| formula | symmetry | system | method | remark | result | experimental value |
|---|---|---|---|---|---|---|
| CsBiN | C2/m | P_N center, site fraction 1/8 | DFT-r2SCAN | - | lattice constant a 9.802 Å; lattice constant b 5.397 Å; lattice constant c 8.918 Å; mean distance from the doped site to its nearest neighbour 1.546 Å; change in volume per atom -2.451 % | - |
| ordered Hf₀.₅Ti₀.₅NbO₄ | Pm | - | DFT-r2SCAN | - | lattice constant a 6.537 Å; lattice constant b 4.014 Å; lattice constant c 8.361 Å | - |
| MgTi3C | Pm-3m | Ag substituting for Mg, 1 in 7 | DFT-r2SCAN | - | lattice constant a 4.238 Å; mean distance from the doped site to its 12 nearest neighbours 2.969 Å; change in volume per atom -0.602 % | - |
| MgYPdAg | F-43m | - | DFT-r2SCAN | - | lattice constant a 6.842 Å; density 6.793 g/cm³; mean distance to the nearest neighbour 2.962 Å; shortest distance between two atoms 2.962 Å | - |
| PbSnS₂ | P1̄ | Ga_Sn center, site fraction 1/8 | DFT-r2SCAN | doubtful: the cells may differ in a second way, such as a distortion that only some of them made, so their differences needn't come from the stated change | lattice constant a 4.171 Å; lattice constant b 7.210 Å; lattice constant c 7.216 Å; mean distance from the doped site to its 6 nearest neighbours 2.980 Å; change in volume per atom -0.432 % | - |
| cubic Hf₃N₄ | I4̄3d | Co_Hf center, site fraction 1/12 | DFT-PBEsol | - | lattice constant a 6.641 Å; change in volume per atom -0.469 % | - |
| B-Ta₂O₅ | - | Ga_Ta center, 12.5% Ga-doped | DFT-HSE06 | - | lattice constant a 12.76 Å; lattice constant b 4.894 Å; lattice constant c 5.543 Å; mean distance from the doped site to its 6 nearest neighbours 1.980 Å; change in volume per atom 0.262 % | - |
| Nb3Mo3Si2 | R32 | - | DFT-r2SCAN | - | lattice constant a 7.047 Å; lattice constant c 8.646 Å; density 8.342 g/cm³; mean distance to the nearest neighbour 2.565 Å; mean distance from Nb to its 14 nearest neighbours 2.899 Å | - |
| Ta₅Si₃ | Fmmm | Pd_Si center (9-fold site), site fraction 1/12 | DFT-r2SCAN | - | lattice constant a 9.242 Å; lattice constant b 9.254 Å; lattice constant c 11.94 Å; mean distance from the doped site to its 9 nearest neighbours 2.633 Å; change in volume per atom 1.035 % | - |
| Y₂C₃N₆ | C2/m | - | DFT-PBEsol | - | lattice constant a 14.13 Å; lattice constant b 3.748 Å; lattice constant c 5.209 Å; β of the conventional cell 95.53 ° | - |
| LiNbO3-type ZnTiO₃ | R3c | - | DFT-r2SCAN | - | lattice constant a 5.083 Å; lattice constant c 13.75 Å | a = 5.095, c = 13.718 Å (powder X-ray diffraction) |
| SrCaHgP₂ | Cmc2₁ | - | DFT-r2SCAN | - | lattice constant a 4.261 Å; lattice constant b 16.84 Å; lattice constant c 6.930 Å | - |